Within PET-OMat-S (machine-learned potential), MnPt$_3$ (P4/mmm) (remark: not the ground state) is found to have a volume of 14.2 Å³ per atom. As measured, MnPt3 (Pm-3m) has a volume of 14.83 Å³/atom (diffraction).

Within r2SCAN, MgIn$_7$La$_4$Pt$_2$Li$_2$ (P1) (-1.5% (001) biaxial strain) is found to have a volume of 23.8 Å³ per atom.

Within PET-OMAD-S (machine-learned potential), Ge$_2$SiC$_2$ (C2/m) is found to have a volume of 13.3 Å³ per atom.

Within PET-OMAD-S (machine-learned potential), Mg$_2$Ni$_2$Si$_3$ (C2/m) (-2% [100] uniaxial strain) is found to have a volume of 13.7 Å³ per atom.

Rh2PbAs (Pmc21) was studied in r2SCAN, where its volume equals 18.2 Å³ per atom.

Within rev-vdW-DF2, SnTi$_2$Te$_3$Se$_3$ (P3m1) is found to have a volume of 26.1 Å³ per atom.

Within r2SCAN, Cd$_3$Be$_2$Se$_5$ (Imm2) is found to have a volume of 23.5 Å³ per atom.

Within MACE-MPA-0 (machine-learned potential), ordered Cd$_{0.2}$Hg$_{0.8}$Se$_{0.2}$Te$_{0.8}$ (Imm2) (-3% (001) biaxial strain) is found to have a volume of 34.8 Å³ per atom.

SrSnO$_3$ (P4/mbm) was studied in PBEsol, where its volume equals 13.3 Å³ per atom. When SrSnO3 (Pnma) is measured, the volume is 13.13 Å³/atom (diffraction).

Within PBEsol, NaAlAsH (P6$_3$mc) is found to have a volume of 18.5 Å³ per atom.

In2Si (Fm-3m) was studied in SCAN, where its volume equals 25.0 Å³ per atom.

Within PBEsol, δ-AuSn (P63/mmc) (-0.75% uniaxial strain along [0001]) is found to have a volume of 22.4 Å³ per atom. In the lab, unstrained AuSn (P63/mmc) shows a volume of 22.35 Å³/atom (diffraction).

Nb3Ru2Mo2 (R-3m) was studied in r2SCAN+SOC, where its volume equals 15.9 Å³ per atom.

Ba$_5$YC$_6$ (C2/m) was studied in r2SCAN, where its volume equals 23.7 Å³ per atom.

Within PBEsol, WHf$_3$S$_4$Se$_4$ (Cm) (Cm-ordered, unlike-pair fraction 50%) is found to have a volume of 21.9 Å³ per atom.

NdCuIn3 (I4mm) was studied in PBEsol, where its volume equals 23.0 Å³ per atom.

F (R-3m) was studied in vdW-DF2, where its volume equals 13.8 Å³ per atom.

Lu$_2$S$_3$ (R$\bar{3}$m) (+1% (0001) biaxial strain) was studied in MACE-MPA-0+D3(BJ) (machine-learned potential), where its volume equals 24.6 Å³ per atom.

Within r2SCAN, CsNa$_2$As (R3m) is found to have a volume of 37.1 Å³ per atom.

C$_5$H$_5$FIN (P2$_1$/m) was studied in rVV10, where its volume equals 13.4 Å³ per atom.

Y$_{10}$CdAg (Pmmm) was studied in r2SCAN, where its volume equals 30.6 Å³ per atom.

Within PBEsol, LaAlS$_3$ (R$\bar{3}$c) (-1.5% [1$\bar{1}$00] uniaxial strain) is found to have a volume of 19.9 Å³ per atom.

Fe$_3$Pb (P4mm) was studied in PBEsol (remark: not the ground state; doubtful: it relaxed to a cell whose proportions differ from the given one's by over 8%), where its volume equals 14.1 Å³ per atom.

NbMoIr$_6$ (P$\bar{6}$m2) was studied in PBEsol, where its volume equals 14.4 Å³ per atom.

ordered InP$_{0.5}$As$_{0.5}$ (P3m1) was studied in MACE-MPA-0 (machine-learned potential), where its volume equals 28.1 Å³ per atom.

Mo$_6$SnPb (Pm$\bar{3}$) (+0.75% (001) biaxial strain) was studied in PBEsol, where its volume equals 16.6 Å³ per atom.

Within HSE06, Ga$_2$S$_3$ (Cm) is found to have a volume of 24.3 Å³ per atom. Measurements on Ga2S3 (Cc) find a volume of 21.34 Å³/atom (294 K, diffraction).

Within PBEsol, YP$_5$ (P2$_1$/m) is found to have a volume of 19.5 Å³ per atom.

Within r2SCAN, ordered K$_{0.75}$Na$_{0.25}$NbO$_3$ (Im$\bar{3}$m) (-3.6% (111) biaxial strain) is found to have a volume of 12.1 Å³ per atom.

orthorhombic SiS$_2$ was studied in MACE-MPA-0+D3(BJ) (machine-learned potential), where its volume equals 24.2 Å³ per atom. In the lab, it shows a volume of 24.96 Å³/atom (diffraction).

WTi$_2$IrO$_8$ (Cmm2) (external pressure of 20 GPa) was studied in PBEsol, where its volume equals 10.0 Å³ per atom.

Ba$_2$IrO$_4$ (I4/mmm) (+2% (001) biaxial strain) was studied in PBEsol, where its volume equals 15.5 Å³ per atom.